Computed values

According to r2SCANh, NdTiTaO6 (neodymium titanium tantalum oxide) (Pna21) has a low-frequency dielectric constant of 51.2. In experiments on NdTiTaO6 (phase not stated), the static permittivity is 43.1 (ceramic, microwave frequency). At the r2SCANh level, NaCa2BiTi4O12 (Pm) shows a low-frequency dielectric constant of 47.0. At the r2SCAN0 level, La2W3O12 (lanthanum(III) tungstate) (Ia-3d) shows a low-frequency dielectric constant of 8.1. At the HSE06 hybrid DFT level, MgZr4N6 (C2/m) shows a low-frequency dielectric constant of 58.0. According to HSE06+D3, PdS2 (palladium disulfide) (R-3m) has a low-frequency dielectric constant of 16.5. At the HSE06+D3 level, Li2Sn2Te3 (lithium tin telluride) (R-3m) shows a low-frequency dielectric constant of 87.5. According to r2SCAN meta-GGA, Li2SnS2 (lithium tin sulfide) (P-3m1) has a low-frequency dielectric constant of 81.2. According to DFT (PBEsol), NaNbO3 (sodium niobium oxide) (Pc) has a low-frequency dielectric constant of 72.7. Experiment gives NaNbO3 (Pbcm) a static permittivity of 600 (single crystal). According to r2SCAN meta-GGA, LiBa3Ta2O5(BO3)2F (Amm2) has a low-frequency dielectric constant of 23.1. According to HSEsol, Li4Al2Ti5Nb4O25 (P1) has a low-frequency dielectric constant of 30.1. At the r2SCAN meta-GGA level, SiB8O8F12 (P1) shows a low-frequency dielectric constant of 2.9. According to r2SCAN+U, with HSE06's ε∞, Cr4Ti5GeO18 (P-1) has a low-frequency dielectric constant of 24.6. According to r2SCAN+rVV10, Rb2As3 (rubidium arsenide) (Fmmm) has a low-frequency dielectric constant of 7.7. At the r2SCAN+rVV10 level, CaSn3Te4 (R3m) shows a low-frequency dielectric constant of 462.0. According to HSE06 hybrid DFT, SrZnTaN3 (strontium zinc tantalum nitride) (Cc) has a low-frequency dielectric constant of 12.3. According to r2SCAN, with HSE06's ε∞, Cu6Cr3RhMo4O24 (R-3) has a low-frequency dielectric constant of 30.2. At the PBE0 level, La2MgO4 (lanthanum magnesium oxide) (Cmce) shows a low-frequency dielectric constant of 38.9. At the r2SCANh level, Li2WO4 (C2) shows a low-frequency dielectric constant of 12.8. Experimentally, Li2WO4 (R-3) has a static permittivity of 5.5 (polycrystal, microwave measurement at 15.7 GHz). According to r2SCANh, Zn10Si9As12P4Te4 (I-4) has a low-frequency dielectric constant of 11.6. At the r2SCAN meta-GGA level, RbBePO4 (rubidium beryllium phosphate) (Pna21) shows a low-frequency dielectric constant of 6.2. At the DFT-LDA level, BaAcScZrO6 (C2/m) shows a low-frequency dielectric constant of 36.7. At the r2SCAN meta-GGA level, LiVO3 (lithium metavanadate) (Cc) shows a low-frequency dielectric constant of 5.2. In experiments on LiVO3 (C2/c), the static permittivity is 20 (single crystal, along Z). According to PBEsol+U, NaFe3(SO4)2(OH)6 (C2) has a low-frequency dielectric constant of 14.3. According to r2SCANh, CuGaSi2AsP3 (P1) has a low-frequency dielectric constant of 12.2.